DFT results

compound & space group & case & functional & remark & result & measured \\
\hline
Ta₂NbSn₂ & P4/mbm, #127 & - & MS-PBEl & - & formation energy from the elements 0.17 eV atom⁻¹ & - \\
TiRhNi2 & I4/mmm & - & PBEsol+SOC & - & density of states within about 0.2 eV of the Fermi energy 1.125 states/eV per atom; maximum site-projected spin moment 0.314 μB; magnitude of the largest atomic orbital magnetic moment 0.031 μB & - \\
zircon-type HfSiO₄ & - & at 5 GPa & PET-OMAD-S (machine-learned potential) & - & κl,avg (300 K) 21.70 W/m-K; basal-plane (⊥ c) lattice thermal conductivity at T = 300 K 20.63 W/m-K; κL,c(300 K) 23.83 W/m-K; Tr(κL)/3 at 300 K with zero isotopic mass variance 21.86 W/m-K & HfSiO4 (I41/amd) at ambient pressure: thermal conductivity = 13.3 W/(m K) (polycrystal, 97.6% dense, 303 K, laser flash and hot disk), thermal conductivity = 11 W/(m K) (polycrystal, 295 K) \\
Zn2In3GaO8 & R-3m & - & GGA-PBEsol & - & VRH shear modulus G 64.05 GPa; Young's modulus E in the Hill approximation 168.9 GPa; C11 247.0 GPa; C12 114.3 GPa; C13 103.3 GPa & - \\
eta-AuSn₄ & Ccce, #68 & uniaxial strain ∥ [001]: +0.8% & MACE-MPA-0 (machine-learned potential) & - & volume per atom 26.3 Å³/atom & unstrained AuSn4 (Aea2): volume = 24.84 Å³/atom (diffraction) \\
Sc3ZnC & P63/m & - & MACE-MPA-0 (machine-learned potential) & doubtful & volume per atom 18.3 Å³/atom & - \\
TiVNb2O8 & Immm & - & GGA-PBEsol & - & magnetization M 0.20 μB per atom & - \\
PtCd₅ & P-62m, #189 & constrained to the PtAg₅ lattice & r²SCAN & - & avg. NN distance rNN 2.845 Å; mean Cd-site bond distance (CN = 12) 2.881 Å & - \\